- TlCuS (P4/nmm): DFT-r2SCAN volume per atom 21.3 Å3/atom
- MnFeIrO₆ (P4₂nm): DFT-r2SCAN volume per atom 10.0 Å3/atom
- CsNaFe₂O₄ (P2₁): DFT-r2SCAN volume per atom 16.4 Å3/atom
- nickeline (NiAs): r2SCAN+rVV10 volume per atom 13.9 Å3/atom; vs measured: volume 14.07 Å³/atom (diffraction)
- Nd₃Pt₇Sb₄ (C2/m): DFT-r2SCAN volume per atom 20.9 Å3/atom; vs measured: volume 20.31 Å³/atom (diffraction)
- ZrS₂Cl₂ (C2/m): DFT-PBE volume per atom 28.4 Å3/atom
- Ba₂VSeS₄ (C2/m): r2SCAN+rVV10 volume per atom 27.4 Å3/atom
- RbMnScF6 (Ima2): DFT-r2SCAN volume per atom 17.9 Å3/atom
- CoReO4 (Cmmm): r2SCAN+U+rVV10 volume per atom 10.7 Å3/atom
- CsPdF3 (I4/mcm): DFT-r2SCAN volume per atom 17.9 Å3/atom
- ZrTiGa (I4/mmm): DFT-r2SCAN volume per atom 18.7 Å3/atom
- YbPdAs (P6₃/mmc): DFT-PBE volume per atom 20.8 Å3/atom
- ThPb (Pnma): DFT-r2SCAN volume per atom 31.8 Å3/atom; vs measured: ThPb (I41/amd): volume 29.15 Å³/atom (diffraction)
- KFe₂SbO₅ (R3): r2SCAN+U volume per atom 15.4 Å3/atom
- MnO(OH) (Cm): DFT (LDA) volume per atom 8.5 Å3/atom; vs measured: MnO(OH) (Pnma): volume 8.72 Å³/atom (diffraction)
- NaLiCu₂S₂ (P4̄2m): DFT-HSE06 volume per atom 16.4 Å3/atom
- RbNaMn₂As₂ (P4/nmm): DFT-r2SCAN volume per atom 23.7 Å3/atom
- CsB₂F₇ (C2): DFT-r2SCAN volume per atom 18.7 Å3/atom
- Lu(SeO₃)F (P2₁/m): DFT-r2SCAN volume per atom 16.1 Å3/atom
- LaRu3B2 (P6/mmm): DFT-PBE volume per atom 13.7 Å3/atom; vs measured: volume 13.63 Å³/atom (diffraction)
- LaMoO4Cl (Pc): DFT-r2SCAN volume per atom 16.1 Å3/atom
- Mn₅F₆ (R3̄m): r2SCAN+U volume per atom 20.8 Å3/atom
- Te2Br (Pmmn): DFT-r2SCAN volume per atom 39.7 Å3/atom; vs measured: Te2Br (Pnma): volume 31.98 Å³/atom (diffraction)
- MgPtI₄ (P2₁/c): optB86b-vdW volume per atom 32.9 Å3/atom
- Li6NiN3 (P2): DFT-r2SCAN volume per atom 11.6 Å3/atom
- Ac₃Bi₂Sb (I4/mmm): DFT-r2SCAN volume per atom 40.5 Å3/atom
- PbZrO₄ (P2/c): DFT-r2SCAN volume per atom 13.1 Å3/atom
- Pt₃S₂Br₂ (Immm): HSE06+D3 volume per atom 20.9 Å3/atom
- K₃Mn₂O₈ (R3̄m): DFT-r2SCAN volume per atom 15.4 Å3/atom
- Ca₃PBr₃ (Pm3̄m): r2SCAN+rVV10 volume per atom 28.4 Å3/atom
- Ta₇NbS₂ (P4/nmm): r2SCAN+rVV10 volume per atom 17.4 Å3/atom
- NaLaSe2 (R-3m): DFT-r2SCAN volume per atom 28.6 Å3/atom